We ran rev-vdW-DF2 on InSb2Se4 (Cm) (Cm order) and found that its formation energy is -0.30 eV/atom.
When magnesium sulfide (P6$_{3}$mc, hexagonal) (initial space group P63mc) is calculated with PET-OMAD-S (machine-learned potential), the elastic constant C44 is 15.16 GPa, the Poisson's ratio (Hill average) is 0.358, the longitudinal speed of sound in a polycrystal is 6.168 km/s, the transverse speed of sound in a polycrystal is 2.899 km/s and the elastic Debye temperature is 343.9 K.
When NbNO$_{2}$F$_{6}$ (C2/m, monoclinic) (at 1.5 gigapascals) is calculated with PET-OMAD-S+D3(BJ) (machine-learned potential), the volume is 12.9 Å³/atom.
When In$_{2}$PbMnCl$_{6}$ (R$\bar{3}$, rhombohedral) is calculated with r2SCAN meta-GGA, the lattice constant a is 7.630 Å, the lattice constant c is 17.32 Å, the density is 4.019 g/cm³ and the mean distance to the nearest neighbour is 2.690 Å.
When TiIrSi (Pnma, orthorhombic) (+1% uniaxial deformation along [001], cell otherwise fixed) is calculated with r2SCAN meta-GGA, the mean distance to the nearest neighbour is 2.498 Å, the shortest distance from Ti to its first shell of neighbours is 2.705 Å and the longest distance from Ti to its first shell of neighbours is 2.917 Å.
When V6Cr2Mo3In (Immm) is calculated with r2SCAN meta-GGA, the longest distance from Mo to its first shell of neighbours is 3.057 Å.
When Sr$_{4}$Pd$_{2}$Au (R3m, rhombohedral) (R3m configuration, 75% heteroatomic pairs) is calculated with DFT-LDA (remark: doubtful: it includes the strain energy of another functional's geometry), the formation energy is -0.47 eV/atom.
When IrCoCu2Al6 (No. 164) (ordered, space group P-3m1, 0% unlike pairs) is calculated with MACE-MPA-0 (machine-learned potential), the energy relative to the P3m1 order is 0.578 meV/atom.
When MnGeSe3 (Cmcm) is calculated with LDA+U, the net magnetic moment is 0.79 μB/atom.
When Cu4Hg2SnGeSe8 (Amm2) is calculated with MACE-MPA-0 (machine-learned potential), the bulk modulus is 51 GPa.
We ran vdW-DF on In$_{2}$Au$_{4}$BiSb (Amm2, orthorhombic) (+1.6% uniaxial deformation along [010], cell otherwise fixed) and found that its density of states within about 0.4 eV of the Fermi level is 0.393 states/eV per atom.
When Mg$_{5}$Hf$_{3}$ (I4/mmm, tetragonal) is calculated with SOGGA11, the volume is 23.0 Å³/atom.
When Ag$_{8}$Sn$_{2}$Sb (C2/m, monoclinic) is calculated with vdW-DF-C09 (remark: doubtful: it includes the strain energy of another functional's geometry), the formation energy is 0.13 eV/atom.
When BaAu2SiS3Se (C2) (C2 order with 40% unlike pairs) is calculated with PET-OMat-S (machine-learned potential), the energy relative to the P1 order with 50% unlike pairs is -1.523 meV/atom.
We ran HSE06 hybrid DFT on CaPbSn2Te4 (P2/m) and found that its lattice constant a is 7.864 Å, its lattice constant b is 4.533 Å, its lattice constant c is 7.874 Å, its density is 6.242 g/cm³ and its mean distance to the nearest neighbour is 3.193 Å.
When Ta2IrO6 (P-3m1) is calculated with rMS-RPBEl, the formation energy is -1.51 eV/atom.
When CaBiS$_{2}$Br (C2/m, monoclinic) is calculated with MACE-MPA-0 (machine-learned potential), the volume is 28.2 Å³/atom.
When PbBi$_{2}$S$_{4}$ (Cmcm, orthorhombic) is calculated with HSE06 hybrid DFT, the calculated band gap is 1.46 eV.
When RhNiPt2Al4 (Imm2) is calculated with DFT (PBEsol), the bulk modulus is 195 GPa.
We ran HSE06 hybrid DFT on AlGaNb$_{2}$O$_{8}$ (Cm, monoclinic) and found that its calculated band gap is 5.03 eV.
We ran SevenNet-l3i5 (machine-learned potential) on lithium tantalate (P4/mbm, tetragonal) and found that its energy relative to the Cmcm structure is -58.42 meV/atom.
We ran DFT-LDA on C$_{26}$H$_{8}$Br$_{2}$F$_{14}$N$_{2}$O$_{4}$ (P$\bar{1}$, triclinic) (at 2 gigapascals) and found that its calculated smallest direct gap is 1.716 eV.
We ran HSEsol on TaNbAu8 (P4/m) and found that its density of states within about 0.2 eV of the Fermi level is 0.574 states/eV per atom.
When Ti$_{3}$VN$_{4}$ (Cmmm, orthorhombic) ((001) biaxial strain, ε = -0.75%) is calculated with rSCAN, the density of states within about 0.2 eV of the Fermi level is 0.468 states/eV per atom.
We ran MS1 on CTe2 (Pbcn) (remark: doubtful) and found that its mean electron effective mass is 0.69 m_e.
When TaAgCu (P4/nmm, tetragonal) is calculated with PET-OMat-S (machine-learned potential), the lowest optical phonon at the zone centre (negative if imaginary) is 48.10 cm⁻¹.
We ran r2SCAN meta-GGA on Hf$_{3}$NbCN$_{2}$ (Imm2, orthorhombic) (-0.5% axial strain in the [001] direction) and found that its volume is 13.1 Å³/atom.
We ran GW (G0W0 from PBEsol) on C$_{7}$H$_{4}$BrNO (P2$_{1}$, monoclinic) (at 2 gigapascals) and found that its calculated smallest direct gap is 4.692 eV.
Experimentally, unstrained Nb3Au (Pm-3n) has a volume of 17.66 Å³/atom (diffraction). When A15 Nb$_{3}$Au ((111) biaxial strain, ε = +3%) is calculated with DFT (PBEsol), the volume is 17.7 Å³/atom.
We ran SevenNet-0 (machine-learned potential) on TiWO$_{5}$ (C2/c, monoclinic) and found that its bulk modulus is 51 GPa.
We ran DFT (PBEsol) on K2VCl3F (Immm) (no spin) and found that its volume is 21.3 Å³/atom.
We ran DFT-LDA on magnesium acetylide (P4$_{2}$/mnm, tetragonal) ((001) in-plane biaxial strain of +1.6%, no out-of-plane cell relaxation) and found that its median energy of the optical transitions is 6.386 eV, its energy relative to the unstrained cell is 4.946 meV/atom and its mean in-plane stress, positive in tension is 3.994 GPa.